Calculated properties

[PBE+D3] Ca3AsCl3 (Pm-3m): hole mass (harmonic mean over directions) = 0.398 m_e
[MACE-MPA-0 (machine-learned potential)] HfGe2SiO8 (C2): shear modulus (Hill average) = 19.68 GPa, Young's modulus (Hill average) = 43.30 GPa
[PET-MAD-S 1.6 (machine-learned potential)] Sc3InN4 (C2/m), -1% biaxial strain in the (001) plane: energy relative to the unstrained cell = 2.939 meV/atom, mean in-plane stress, positive in tension = -4.163 GPa
[r²SCAN] Si5C3Ge2 (Imm2), +3% biaxial strain in the (001) plane, other dimensions held: mean distance to the nearest neighbour = 2.046 Å, shortest distance from Ge to its first shell of neighbours = 2.310 Å, longest distance from Ge to its first shell of neighbours = 2.364 Å
[GGA-PBEsol] MoSeO4 (P2/m), at 7.5 GPa: lattice constant a = 4.542 Å, lattice constant b = 3.205 Å, lattice constant c = 4.542 Å, density = 5.998 g/cm³, mean distance to the nearest neighbour = 1.953 Å
[PET-OMAD-S (machine-learned potential)] alpha-CsSnI3 (Pm-3m), +1.6% uniaxial strain along [001]: volume = 46.6 Å³/atom; vs observed: unstrained CsSnI3 (Pnma): volume = 43.59 Å³/atom (300 K, diffraction)
[optB86b-vdW] D023 ZrAl3 (I4/mmm): energy of formation = -0.50 eV/atom; vs observed: formation enthalpy = -196 kJ/mol, or -0.5079 eV/atom (Knudsen effusion)
[GGA-PBEsol] Ag3SBr (R3): volume = 21.1 Å³/atom
[PBE+D3(BJ)] Zn2Cd3Sn3O8 (P4mm), at 3 GPa: change in volume = -10.89 %
[optB88-vdW] PtTe2, isolated sheet, +4% biaxial strain in its plane: ionization energy = 5.01 eV
[PBE+D3(BJ)] Sb4Se3Te3 (C2/m), at 6 GPa: lattice constant a = 19.03 Å, lattice constant b = 4.030 Å, lattice constant c = 6.869 Å, density = 7.022 g/cm³, mean distance to the nearest neighbour = 2.835 Å, shortest distance from Te to its first shell of neighbours = 2.904 Å
[HSE] La2NClI2 (P-4m2): calculated smallest direct gap = 2.239 eV